Computed values

| formula | space group | case | measured | theory | remark | highest phonon wavenumber at q = 0 (without LO–TO splitting) [1/cm] |
|---|---|---|---|---|---|---|
| hcp Ru | P63/mmc | -1% biaxial strain in the (0001) plane | - | CHGNet 0.3.0 (machine-learned potential) | without LO-TO splitting | 96 |
| Zr2Au | I4/mmm | - | - | r²SCAN | without LO-TO splitting | 216 |
| NiAs-type manganese selenide | - | under biaxial strain of +2% in the (0001) plane | - | r²SCAN | without LO-TO splitting | 214 |
| MgScSe2I | I-4m2 | - | - | DFT-LDA | without LO-TO splitting | 313 |
| YSc2N3 | P-3m1 | - | - | GGA-PBE | without LO-TO splitting | 604 |
| rhombohedral antimony | - | under biaxial strain of +1% in the (0001) plane | unstrained Sb (R-3m): highest zone-centre phonon 150.8 cm⁻¹ (single crystal, 290 K, femtosecond pump-probe reflectivity) | GGA-PBEsol | without LO-TO splitting | 134 |
| HfWMo2N4 | P2/m | - | - | SevenNet-l3i5 (machine-learned potential) | without LO-TO splitting | 604 |
| CoPd2Si6 | I4/mmm | - | - | GGA-PBE | without LO-TO splitting | 380 |
| Ti2Cd | I4/mmm | - | - | GGA-PBE | without LO-TO splitting | 265 |
| rock-salt vanadium carbide | Fm-3m | - | - | GGA-PBE | without LO-TO splitting | 541 |
| InGaSe2 | P63mc | - | - | PBE+D3(BJ) | without LO-TO splitting | 270 |
| SiSn | Pmma | -1.2% biaxial strain in the (100) plane | - | GGA-PBEsol | without LO-TO splitting | 406 |
| scandium aluminate | R32 | - | - | GGA-PBE | without LO-TO splitting | 659 |
| ScTaAg2Ga2 | Pmc21 | - | - | MACE-MPA-0 (machine-learned potential) | without LO-TO splitting | 222 |
| half-Heusler ZrNiGe | F-43m | - | - | GGA-PBE | without LO-TO splitting | 243 |
| Cr3Ge2 | P-6m2 | - | - | r²SCAN | without LO-TO splitting | 378 |